{"compound": "WRu3Ge4", "space_group": "R3", "system": "neutral Ge-on-Ru antisite, 32-atom cell, chemical potentials of the pure elements", "method": "HSE06", "remark": "doubtful: it includes the strain energy of another functional's geometry", "E_form [eV]": 2.3}
{"compound": "Ni3Au2In2", "space_group": "R-3m", "system": "Ga substituting for In, 12.5% Ga", "method": "r²SCAN", "near-Fermi-level density of states (DOS, window half-width ≈ 0.4 eV) [states/eV per atom]": 0.562}
{"compound": "Zr4CoNi3Ge4", "space_group": "I-42m", "method": "SevenNet-0 (machine-learned potential)", "polycrystalline shear wave velocity [km/s]": 2.157, "elastic Debye temperature θD [K]": 288.6}
{"compound": "Y4N3(11-20) surface", "space_group": "R-3m", "system": "8.6 Å thick film", "method": "r²SCAN", "calculated energy band gap [eV]": 0.0}
{"compound": "Ga7N2P3As2", "space_group": "P1", "method": "LDA", "calculated ε(lowest unoccupied) − ε(highest occupied) [eV]": 0.000}
{"compound": "PdNi5PtGe4", "space_group": "P3m1", "method": "r2SCAN+rVV10", "near-Fermi-level density of states (DOS, window half-width ≈ 0.4 eV) [states/eV per atom]": 0.520}
{"compound": "Co4InSe8", "space_group": "I-4m2", "method": "rev-vdW-DF2", "near-Fermi-level density of states (DOS, window half-width ≈ 0.4 eV) [states/eV per atom]": 0.650}
{"compound": "CaNi2", "space_group": "P63/mmc", "system": "neutral Ni-on-Ca antisite, 36-atom simulation cell", "method": "PBEsol", "average outward displacement of the defect's nearest neighbors [angstrom]": -0.077, "largest host-atom relaxation distance [angstrom]": 0.239}
{"compound": "TiCu2Ge", "space_group": "P4/mmm", "system": "neutral Cu-on-Ti antisite, 32-atom cell", "method": "HSE06", "near-Fermi-level density of states (DOS, window half-width ≈ 0.4 eV) [states/eV per atom]": 0.381}
{"compound": "CsGeBiBr6", "space_group": "P312", "method": "PET-MAD-S 1.6 (machine-learned potential)", "atomic volume [A^3/atom]": 42}
{"compound": "V2FeS4", "space_group": "C2/m", "method": "TM", "magnetic moment per atom [μB/atom]": 0.4}
{"compound": "Ag8Cu(0001) surface", "space_group": "P-31m", "system": "20.8 Å thick film", "method": "PBEsol", "work function φ [eV]": 4.5}
{"compound": "CaZnIn(10-10) surface", "space_group": "P-62m", "system": "6.3 Å thick film", "method": "HSE06", "work function φ [eV]": 2.9}
{"compound": "Fr2CdTe2", "space_group": "Ibam", "method": "GAM", "calculated widest band gap in the vicinity of the Fermi level [eV]": 1.409, "calculated ε(lowest unoccupied) − ε(highest occupied) [eV]": 1.409}
{"compound": "La5Ag3", "space_group": "P4/mmm", "method": "MACE-MPA-0 (machine-learned potential)", "bulk modulus [GPa]": 35}
{"compound": "half-Heusler TaIrGe", "method": "DD-PBE0", "calculated widest band gap in the vicinity of the Fermi level [eV]": 1.246, "calculated ε(lowest unoccupied) − ε(highest occupied) [eV]": 1.246, "lab value": "band gap 1.64 eV (cubic half-Heusler (LiAlSi-type), ceramic, 300 K, UV-vis diffuse reflectance)"}
{"compound": "Zr2CoNi", "space_group": "P21/m", "system": "Al substituting for Co, with 25% aluminum", "method": "LDA", "near-Fermi-level density of states (DOS, window half-width ≈ 0.4 eV) [states/eV per atom]": 0.822}
{"compound": "ZrSn2S4Se2", "space_group": "C2/m", "system": "two-dimensional structure, 1 layer thick", "method": "LDA", "IP [eV]": 6.5}
{"compound": "Ca2MgNi2(100) surface", "space_group": "Immm", "system": "10.3 Å thick film", "method": "PBEsol", "remark": "doubtful", "near-Fermi-level density of states (DOS, window half-width ≈ 0.2 eV) [states/eV per atom]": 0.515}
{"compound": "caesium magnesium bromide (CsMgBr3)", "space_group": "P63/mmc", "system": "neutral Br interstitial, 30-atom cell, chemical potentials of the pure elements", "method": "HSE06", "remark": "doubtful: it includes the strain energy of another functional's geometry", "E_form [eV]": 1.5}
{"compound": "Nb5Te4", "space_group": "I4/m", "system": "Pb substituting for Nb (12-fold site), 1 of 15 replaced", "method": "WC", "near-Fermi-level density of states (DOS, window half-width ≈ 0.4 eV) [states/eV per atom]": 0.619}
{"compound": "InB4Sb5(100) surface", "space_group": "Imm2", "system": "7.5 Å thick film", "method": "PBEsol", "IP [eV]": 5.0}
{"compound": "ordered Sn0.5Ge0.5O", "space_group": "P4/nmm", "system": "neutral Ge interstitial, 32-atom simulation cell", "method": "HSE06", "calculated ε(lowest unoccupied) − ε(highest occupied) [eV]": 0.000}
{"compound": "Ta2MoN3", "space_group": "P-62m", "method": "r²SCAN", "formation energy from the elements [eV per atom]": -1.0}
{"compound": "AgZn2AlO4", "space_group": "I-42m", "system": "Pb substituting for Al, 1 of 4 replaced", "method": "r²SCAN", "a [angstrom]": 4.820, "unit cell dimension c [angstrom]": 8.742, "doped-site bond distance d_avg, averaged over the 4 nearest neighbours [angstrom]": 2.161, "change in average atomic volume [%]": 4.777}
{"compound": "Hf3Zr2C3N2", "space_group": "Cm", "method": "r²SCAN", "a [angstrom]": 5.659, "lattice parameter b [angstrom]": 3.269, "unit cell dimension c [angstrom]": 13.50}
{"compound": "Sn3Se4", "system": "Ga substituting for Sn (site 1 of 2) in a sheet, 1 of 12 replaced", "method": "PBEsol", "near-Fermi-level density of states (DOS, window half-width ≈ 0.4 eV) [states/eV per atom]": 0.383}
{"compound": "Ti2Mo2Ru", "space_group": "I4/mmm", "system": "Zr substituting for Ti, 1 in 10", "method": "PBEsol", "ΔE_sub [eV]": 0.5}
{"compound": "magnesium boronitride (Mg3BN3)", "space_group": "P4/mmm", "system": "neutral Mg vacancy (4-fold site), 56-atom simulation cell", "method": "HISS", "remark": "doubtful", "calculated widest band gap in the vicinity of the Fermi level [eV]": 0.494}
{"compound": "Mn2CoGe", "space_group": "F-43m", "method": "PBEsol+DMFT", "largest screened d-shell local moment in the paramagnetic phase [μB]": 3.316, "largest instantaneous d-shell magnetic moment [μB]": 3.520}
{"compound": "Ir2AuTe4", "space_group": "Fd-3m", "system": "P substituting for Te, 1 of 32 replaced", "method": "r²SCAN", "a [angstrom]": 11.21, "doped-site bond distance d_avg, averaged over the 4 nearest neighbours [angstrom]": 2.389, "change in average atomic volume [%]": -0.976}
{"compound": "CdGeN2", "system": "(010) film, about 14 Å thick (on the ordered crystal's own axes), with Hg for the outermost Cd", "method": "r²SCAN", "calculated minimum direct band gap [eV]": 1.475}